First-principles data

Mn5Pt (space group Cmmm); PET-OMat-S (machine-learned potential); bulk modulus B: 91 GPa
RbBaAs (space group P4/nmm); PBEsol; min. optical phonon freq. at Γ (imag. as negative): 40.93 cm⁻¹
Co2N (space group Pnnm), +1.8% shear strain between [010] and [100]; r2SCAN; min. optical phonon freq. at Γ (imag. as negative): 119.5 cm⁻¹
RbLiCdO2 (space group P3m1); MACE-MPA-0 (machine-learned potential); average volume per atom: 16 Å3/atom
Ir7Cu (space group Fm-3m); PET-OMat-S (machine-learned potential); average volume per atom: 14 Å3/atom
H3OI (space group R3m); HSE06+D3; lattice parameter along the a axis: 5.329 Å; mass density: 2.807 g/cm³; average nearest-neighbor distance: 1.269 Å; average distance from I to its 3 nearest neighbors: 2.307 Å
ScAu4In (space group Cmmm); BLYP; heat of formation: -0.5 eV per atom
Ba3Sr3B2P2O6 (space group P-6m2); evGW0@r2SCAN; calculated band gap: 3.3 eV
NaBiSn2O6 (space group R3); HSE03+SOC; min. optical phonon freq. at Γ (imag. as negative): 114.6 cm⁻¹
Sn5PbS2Se4 (space group C2/m); optB86b-vdW (remark: doubtful: it includes the strain energy of another functional's geometry); alloy formation enthalpy from the Immm parent compounds Pb3SSe2 and Sn3SSe2: 0.916 meV atom⁻¹
SrLaYAg (space group P4mm); r2SCAN; average volume per atom: 34 Å3/atom
LaRuZn (space group P-6m2); WC (remark: doubtful); Fermi velocity averaged over the Fermi surface: 3.130 10⁵ m/s
Ca4Ga6O13 (space group I-43m), on the lattice of Ca4Al6O13; HSE06; calculated band gap: 5.1 eV
In2O3 (space group C2/m), on the lattice of Sc2O3; DD-RSH-CAM+SOC; calculated direct gap Eg,dir: 4.069 eV [experiment: unstrained In2O3 (Ia-3): band gap 2.7 eV]
BaWAs3 (space group C2/m); optB86b-vdW; DOS near EF (about ±0.2 eV): 0.410 states/eV per atom
ordered Hg0.5Zn0.5S (space group I-42d); r2SCAN; average volume per atom: 22 Å3/atom
LiHg2GaTe4 (space group I-42m); r2SCAN; min. optical phonon freq. at Γ (imag. as negative): 25.80 cm⁻¹
BaRu2BP (space group I4mm); vdW-DF; average volume per atom: 20 Å3/atom
ZrMoN (space group P4/nmm); BLYP; DOS near EF (about ±0.2 eV): 0.443 states/eV per atom
Cs2Ge2BrCl5 (space group Cm); TASK; electron effective mass: 0.95 m_0
BaMg2SeS2 (space group Immm), +3% uniaxial strain along [001], other dimensions held; PBEsol (remark: without LO-TO splitting); ω_max(Γ): 281 cm⁻¹
Rb3Cu2I5 (space group Immm); MACE-MPA-0 (machine-learned potential); average volume per atom: 39 Å3/atom
AgMgBO3 (space group P-1); SevenNet-0 (machine-learned potential); heat of formation: -2.0 eV per atom
Ga3AlN2P2 (space group Cm); HSE06; calculated band gap: 0.9 eV
Pb2CaSbBr2Cl (space group P4/mmm); r2SCAN; DOS near EF (about ±0.2 eV): 0.119 states/eV per atom
AgAl3 (space group Cmcm); r2SCAN; lattice parameter along the a axis: 8.011 Å; lattice parameter b: 8.018 Å; c lattice constant: 4.081 Å; mass density: 4.785 g/cm³; average nearest-neighbor distance: 2.798 Å
ScTaGa (space group P4/nmm); HSE06 (remark: doubtful); DOS near EF (about ±0.2 eV): 0.309 states/eV per atom
Cu2O (space group Pn-3m); r2SCAN+D3(BJ)-ATM; calculated direct gap Eg,dir: 0.818 eV [experiment: band gap 2.2 eV (direct)]
Cu2SiS3 (space group Cmc21); PBE0-1/3; calculated direct gap Eg,dir: 4.166 eV [experiment: Cu2SiS3 (Cc): band gap 2.56 eV (powder)]
Nb4Rh4Ga2BiSb (space group I-4); HSE06 (remark: without LO-TO splitting); ω_max(Γ): 252 cm⁻¹
TaNbSi2C4 (space group P3m1); TM; average volume per atom: 12 Å3/atom
ordered ZnSe0.25Te0.75 (space group Pmm2); PET-MAD-S 1.6+D3(BJ) (machine-learned potential) (remark: without LO-TO splitting); ω_max(Γ): 212 cm⁻¹